Task: estimate the r2SCAN+rVV10 result for the yttrium zinc aluminum silicide YZn2AlSi (space group #44).
Answer: mean atomic volume 17.4 A^3/atom

Task: estimate the DFT-r2SCAN result for intermetallic Ta4Nb4Ni3Pd (space group #107).
Answer: mean atomic volume 15.8 A^3/atom

Q: What does DFT (LDA) give for B19 VPt (space group #51)?
A: The mean atomic volume is 13.5 A^3/atom.
When VPt (P4/mmm) is measured, the volume is 14.08 Å³/atom (diffraction).

Q: What does DFT-r2SCAN give for intermetallic VZn3 (space group #225)?
A: The mean atomic volume is 14.1 A^3/atom.
When VZn3 (Pm-3m) is measured, the volume is 14.24 Å³/atom (diffraction).

Q: What does LAK give for Sc2Se3 (space group P21/m)?
A: The mean atomic volume is 25.6 A^3/atom.

Task: estimate the optPBE-vdW result for ordered KLiTe0.75Se0.25 (space group #6).
Answer: mean atomic volume 28.1 A^3/atom

Q: What does MACE-MPA-0 (machine-learned potential) give for intermetallic Ru3PtAl4 (space group #47)?
A: The mean atomic volume is 13.7 A^3/atom.

Task: estimate the DFT-HSE06 result for the beryllium silver iodide BeAg2I4 (space group #121).
Answer: mean atomic volume 36.3 A^3/atom

Task: estimate the Hartree-Fock result for ordered Ta0.5Nb0.5As0.5P0.5 (space group #7) (+1.5% equibiaxial strain in (010)).
Answer: mean atomic volume 17.6 A^3/atom

Q: What does PET-OMat-S (machine-learned potential) give for Sc2PN (space group #123)?
A: The mean atomic volume is 15.4 A^3/atom.

Q: What does DFT-PBEsol give for the sodium beryllium nitride NaBeN (space group #64)?
A: The mean atomic volume is 10.9 A^3/atom.

Task: estimate the DFT-PBEsol result for intermetallic SrMg2Bi2 (space group #139) (+2% equibiaxial strain in (001)).
Answer: mean atomic volume 31.1 A^3/atom

Task: estimate the PET-MAD-S 1.6 (machine-learned potential) result for the titanium tantalum zinc carbide TiTaZnC (space group #160).
Answer: mean atomic volume 13.7 A^3/atom

Task: estimate the DFT-PBEsol result for Cs2K3ClI4 (space group Immm).
Answer: mean atomic volume 45.9 A^3/atom

Task: estimate the DFT (LDA) result for ZrSnSSe3 (space group #156) (at 2 GPa).
Answer: mean atomic volume 22.6 A^3/atom

Q: What does DFT-HSE06 give for intermetallic WPdNi2 (space group #119)?
A: The mean atomic volume is 12.6 A^3/atom.

Task: estimate the DFT-r2SCAN result for the lanthanum yttrium oxide La3YO8 (space group #8).
Answer: mean atomic volume 14.8 A^3/atom

Task: estimate the SevenNet-l3i5+D3(BJ) (machine-learned potential) result for BaCa3S4 (space group P4/mmm).
Answer: mean atomic volume 25.4 A^3/atom

Q: What does r2SCAN+SOC give for AlInSbBi (space group #25)?
A: The mean atomic volume is 33.7 A^3/atom.

Q: What does DFT (LDA) give for the yttrium nickel mercury germanide YNiHgGe2 (space group #119)?
A: The mean atomic volume is 17.5 A^3/atom.

Task: estimate the r2SCAN+D3(BJ)-ATM result for the hafnium zirconium tin selenide Hf2ZrSnSe8 (space group #156).
Answer: mean atomic volume 25.8 A^3/atom

Task: estimate the DFT-PBEsol result for Li2CdI4 (space group Cmmm).
Answer: mean atomic volume 30.0 A^3/atom

Task: estimate the PET-OMat-S (machine-learned potential) result for intermetallic VPt2Ni2 (space group #12).
Answer: mean atomic volume 13.2 A^3/atom

Task: estimate the PET-OMat-S (machine-learned potential) result for Cu3AsTe4 (space group I-42m).
Answer: mean atomic volume 27.2 A^3/atom